γ-manganese(II) sulfide, at 1 GPa; PBEsol+SOC (remark: not the ground state); near-Fermi-level density of states (DOS, window half-width ≈ 0.2 eV) 0.544 states/eV per atom; maximum site-projected spin moment 4.234 μ_B; largest single-atom μ_orb (magnitude) 0.005 μ_B; vs lab value: MnS (wurtzite, P63mc) at ambient pressure: ordered moment 5 μB (for Mn)
Cu2USi2 (space group P4/nmm); HSE12s; near-Fermi-level density of states (DOS, window half-width ≈ 0.2 eV) 0.216 states/eV per atom; spin polarisation near the Fermi level 23.49 %; maximum site-projected spin moment 2.001 μ_B; vs lab value: Cu2USi2 (I4/mmm): ordered moment 2 μB (for U, neutron powder diffraction)
BaSnBi2 (space group Cmcm); TM; near-Fermi-level density of states (DOS, window half-width ≈ 0.2 eV) 0.463 states/eV per atom
CoHfSi (space group R-3m); DFT-PBEsol; near-Fermi-level density of states (DOS, window half-width ≈ 0.2 eV) 0.354 states/eV per atom; G_Hill 59.44 GPa; isotropic Young's modulus in the Voigt–Reuss–Hill (VRH) scheme 158.4 GPa; C11 224.8 GPa; C12 141.8 GPa; C13 121.3 GPa
CuIr6Fe (space group P4/mmm), -1.2% uniaxial strain along [110]; LAK; near-Fermi-level density of states (DOS, window half-width ≈ 0.2 eV) 0.876 states/eV per atom; spin polarisation near the Fermi level -6.14 %; maximum site-projected spin moment 3.326 μ_B
InCoFeTi (space group F-43m); WC; near-Fermi-level density of states (DOS, window half-width ≈ 0.2 eV) 0.311 states/eV per atom; average v_F 2.136 10⁵ m/s
NiMn3Hf2 (space group R-3m); DFT-r2SCAN; near-Fermi-level density of states (DOS, window half-width ≈ 0.2 eV) 0.895 states/eV per atom
AlIn3N3As (space group P3m1), on the lattice of In3AlN3P; DFT-HSE06; near-Fermi-level density of states (DOS, window half-width ≈ 0.2 eV) 0.093 states/eV per atom
In3GaP2Bi2 (space group Amm2), on the lattice of In3GaP2Sb2; MVS; near-Fermi-level density of states (DOS, window half-width ≈ 0.2 eV) 0.015 states/eV per atom
TiNb2MoO6 (space group R3), on the lattice of TiV2MoO6; MS-PBEl; near-Fermi-level density of states (DOS, window half-width ≈ 0.2 eV) 0.222 states/eV per atom; spin polarisation near the Fermi level 80.76 %; maximum site-projected spin moment 0.779 μ_B
Co3RhC (space group Pm-3m), on the lattice of RhCo3N; SCAN+rVV10; near-Fermi-level density of states (DOS, window half-width ≈ 0.2 eV) 0.769 states/eV per atom; spin polarisation near the Fermi level -64.65 %; maximum site-projected spin moment 1.816 μ_B
Pd2FeCo (space group Imm2); DFT-r2SCAN (remark: doubtful: it relaxed to a cell whose proportions differ from the given one's by over 8%); near-Fermi-level density of states (DOS, window half-width ≈ 0.2 eV) 0.662 states/eV per atom; average v_F 3.222 10⁵ m/s; spin polarisation near the Fermi level -65.51 %; maximum site-projected spin moment 3.320 μ_B; orbital contribution to the magnetic moment of the most magnetic element 0.048 μ_B
Cu3NbV2 (space group P4/mmm); vdW-DF-C09; near-Fermi-level density of states (DOS, window half-width ≈ 0.2 eV) 1.011 states/eV per atom
Fe6GaIn (space group P4/mmm); LAK; near-Fermi-level density of states (DOS, window half-width ≈ 0.2 eV) 0.502 states/eV per atom; spin polarisation near the Fermi level -38.95 %; maximum site-projected spin moment 2.805 μ_B
Cr3C2 (chrome carbide) (space group Cmcm), +1.2% uniaxial strain along [010]; DFT-PBEsol; near-Fermi-level density of states (DOS, window half-width ≈ 0.2 eV) 0.705 states/eV per atom; strain energy 1.511 meV per atom; longitudinal stress in uniaxial tension (+) or compression (−) 4.872 GPa
Ga2Al4IrCe (space group P4/mmm), at 1.5 GPa; r2SCAN-L; near-Fermi-level density of states (DOS, window half-width ≈ 0.2 eV) 0.860 states/eV per atom
Ir3Mn (space group Pm-3m); DFT (LDA); near-Fermi-level density of states (DOS, window half-width ≈ 0.2 eV) 0.900 states/eV per atom; average v_F 4.703 10⁵ m/s; spin polarisation near the Fermi level 32.55 %; maximum site-projected spin moment 2.071 μ_B
beta-molybdenum digermanide; WC; near-Fermi-level density of states (DOS, window half-width ≈ 0.2 eV) 0.242 states/eV per atom; average v_F 3.963 10⁵ m/s
Cd4SnSeTe4 (space group I4/mmm); DFT-r2SCAN; near-Fermi-level density of states (DOS, window half-width ≈ 0.2 eV) 0.213 states/eV per atom
AgY (space group Cmcm); DFT-HSE06; near-Fermi-level density of states (DOS, window half-width ≈ 0.2 eV) 0.640 states/eV per atom; average v_F 3.725 10⁵ m/s; G_Hill 15.01 GPa; isotropic Young's modulus in the Voigt–Reuss–Hill (VRH) scheme 41.62 GPa; Hill-averaged Poisson ratio 0.387; aggregate compressional wave velocity V_P 3.523 km s⁻¹
SnCd4Se2Te3 (space group R-3m), on the lattice of Pb4SnSe2Te3; optPBE-vdW (remark: doubtful); near-Fermi-level density of states (DOS, window half-width ≈ 0.2 eV) 0.373 states/eV per atom
Rh2V5Ta (space group P-4m2), +2% biaxial strain in the (001) plane, other dimensions held; DFT-r2SCAN (remark: doubtful: the average over energy may be far from the value at the Fermi level itself, and can even change the other way); near-Fermi-level density of states (DOS, window half-width ≈ 0.2 eV) 0.720 states/eV per atom
Al4InRhSc (space group P4/mmm); DFT-r2SCAN; near-Fermi-level density of states (DOS, window half-width ≈ 0.2 eV) 0.268 states/eV per atom; G_Hill 63.65 GPa; isotropic Young's modulus in the Voigt–Reuss–Hill (VRH) scheme 158.7 GPa; C11 211.8 GPa; C12 43.98 GPa; C13 58.19 GPa
In2Os2LaB (space group P4/mmm); DFT-HSE06; near-Fermi-level density of states (DOS, window half-width ≈ 0.2 eV) 0.192 states/eV per atom